{"formula": "O₃PbZr", "sg": "P4mm", "case": "constrained to the PbTiO₃ lattice", "observed": "unstrained O3PbZr (Pbam): electronic permittivity 4.8, refractive index 2.2 (at 589 nm, greatest principal value)", "xc": "DFT-PBEsol", "wavenumber of the lowest-lying optical phonon at the Brillouin zone centre (negative if imaginary) [1/cm]": 66.48, "⟨ε_∞⟩": 6.652, "directionally averaged long-wavelength refractive index": 2.579, "birefringence Δn (n_e − n_o)": -0.092}
{"formula": "CdLi₂O₄Si", "sg": "C222₁", "case": "ε_[001] = +1%, uniaxial", "observed": "unstrained CdLi2O4Si (Pnma): volume 11.11 Å³/atom (diffraction)", "xc": "MACE-MPA-0 (machine-learned potential)", "mean atomic volume [Å^3/atom]": 12.3}